Task: estimate the HSE06 result for Y2Cu2O5 (space group Pna21).
Answer: average volume per atom 13.1 Å^3/atom
In the lab, Y2Cu2O5 (Pna21) shows a volume of 13.05 Å³/atom (diffraction).

Task: estimate the r2SCAN+rVV10 result for Li2CO3·H2O (space group P21/c).
Answer: modulus of rigidity 26 GPa and tensile modulus 66 GPa

Q: What does DD-RSH-CAM with spin-orbit coupling give for orthorhombic GeOsSe (space group Pmn2$_1$)?
A: The calculated band gap E$_g$ is 0.88 eV.

Task: estimate the r2SCAN result for tetragonal Al$_2$Ni$_5$Co (space group I4/mmm).
Answer: average volume per atom 11.1 Å^3/atom